Calculations on hexagonal CaS (space group P63/mmc) with revPBE+D3(BJ) yield an energy relative to the rock-salt phase of 227.6 meV/atom.

Calculations on SiGe (space group P-3m1) (+3% biaxial strain in the (0001) plane) with HSE06 (remark: doubtful: the step to a band edge, which was taken from another method's bands, may not hold here) yield a calculated direct gap E_g,dir of 0.364 eV.

Calculations on FeNbAs2Cl2 (space group P-6m2) (no spin) with PBE yield an electronic density of states near the Fermi level (within about 0.4 eV) of 0.555 states/eV per atom.

With r2SCAN, we obtain for orthorhombic ordered W0.5Mo0.5N (space group Imm2) (-0.8% equibiaxial strain in (010)) an atomic volume of 10.0 Å³/atom.

Calculations on trigonal Hf2ZrSe6 (space group P-3m1) (-2.4% equibiaxial strain in (0001)) with PBE+D3(BJ) yield a unit-cell parameter a of 3.633 Å, a c of 18.36 Å, a crystallographic density D_x of 7.295 g/cm3, an avg. NN distance r_NN of 2.656 Å, a minimum first-shell distance around Hf of 2.650 Å and a maximum first-shell bond length around hafnium of 2.650 Å.

Calculations on Ir3Ga (space group Pm-3m) with MACE-MPA-0 (machine-learned potential) yield a bulk modulus K of 295 GPa.

With MACE-MPA-0 (machine-learned potential), we obtain for rhombohedral TiAl3O6 (space group R3) an arithmetic mean of the Voigt and Reuss shear moduli of 110.8 GPa, a Hill Young's modulus E_H of 283.7 GPa, an elastic constant C11 of 408.2 GPa, an elastic constant C12 of 168.8 GPa, an elastic constant C13 of 119.2 GPa and an elastic constant C33 of 327.0 GPa.

When Fe5Co4Ni (alloy, Im-3m) is measured, the saturation moment per atom is 2.126 μB (300 K, VSM saturation at room temperature). Calculations on orthorhombic Fe5Co4Ni (space group Cmmm) with PBEsol yield a magnetic moment per atom of 2.12 μ_B/atom.

With SevenNet-l3i5 (machine-learned potential), we obtain for tetragonal InNiSb2 (space group P-4m2) (remark: without LO-TO splitting) a top zone-centre optical mode of 223 cm⁻¹.

Calculations on Cr3FeO6 (space group Cmc21) with r2SCAN yield a magnetic moment per atom of 0.20 μ_B/atom.

Calculations on hexagonal MoVS2Se2 (space group P-6m2) (-1.5% equibiaxial strain in (0001)) with PBE+D3(BJ) yield an out-of-plane strain normal to (0001) of 0.839 %.

With PBE+D3(BJ), we obtain for trigonal NbSnS3Se (space group P3m1) an electronic density of states near the Fermi level (within about 0.2 eV) of 0.381 states/eV per atom.

Calculations on a sheet of Ge2BiSb3Te8 (+1.5% biaxial strain in its plane) with PBE0@PBE yield a calculated E_gap of 1.12 eV.

Calculations on trigonal Mo4BCP2 (space group P-3m1) with PBE yield a lowest zone-centre optic mode frequency (negative when imaginary) of 99.83 cm⁻¹.

Calculations on orthorhombic W3MoGeSi7 (space group Imm2) (+2.4% equibiaxial strain in (001)) with PBE+rVV10L yield a calculated E_gap of 0.00 eV.

With r2SCAN, we obtain for tetragonal CsNaNb2O6 (space group P4/mmm) an atomic volume of 13.1 Å³/atom.

Measurements on BAs (cubic (zinc blende), F-43m) find a band gap of 1.82 eV (single crystal, 300 K, UV-visible absorption). Calculations on hexagonal BAs (space group P63/mmc) with WC yield a calculated E_gap of 0.00 eV.

Calculations on orthorhombic ordered Hf0.25Ti0.75O2 (space group Cmmm) (+4.5% equibiaxial strain in (010)) with GFN1-xTB (tight binding) yield an atomic volume of 10.4 Å³/atom.

Calculations on cubic Sr2TiSnO6 (space group Fm-3m) (+0.5% equibiaxial strain in (110)) with PBE yield an atomic volume of 13.1 Å³/atom.

With PBE, we obtain for orthorhombic Ru7Ni3 (space group Amm2) an atomic volume of 13.0 Å³/atom.

Calculations on HgZn3Te4 (space group P3m1) with PBE (remark: doubtful: the gap is so narrow that the bands may be inverted) yield an electron effective mass m* of 0.04 m0.

With PBE, we obtain for trigonal CdAl2HfO6 (space group P-3m1) (+1.5% equibiaxial strain in (0001)) an ε(0) of 16.0.

Calculations on tetragonal Ta3W3N4 (space group P4mm) (under uniaxial strain of +1.5% in the [001] direction) with r2SCAN yield an electronic density of states near the Fermi level (within about 0.2 eV) of 0.250 states/eV per atom, a strain-induced change in total energy of 3.246 meV/atom and an axial stress under uniaxial loading (tensile positive) of 6.082 GPa.

Calculations on rhombohedral SrAl2ZrO6 (space group R32) (under an applied pressure of 16 GPa) with rigid-ion Morse (force field) yield an atomic volume of 9.7 Å³/atom.